Computed values

crystal  space group  theory  cell volume per atom [Å3/atom]  lab value
HfSi2O6  P42/mnm, tetragonal  r²SCAN  9.3  -
Bi3AsTe6  R3m, rhombohedral  optB86b-vdW  32.9  -
Mn6CoRu  Cmmm, orthorhombic  r²SCAN  13.5  -
PbS  Pnma, orthorhombic  HSE06+D3  24.9  PbS (Fm-3m): volume 26.15 Å³/atom (diffraction)
LiIn2PS2  I-4m2  r2SCAN+rVV10  23.4  -
ordered AgAlTe0.5Se1.5  C2, monoclinic  HSE  26.2  -
HoRh2Ge2  I4/mmm, tetragonal  r²SCAN  17.2  -
Ca4Rh3  I-43d, cubic  r²SCAN  22.6  -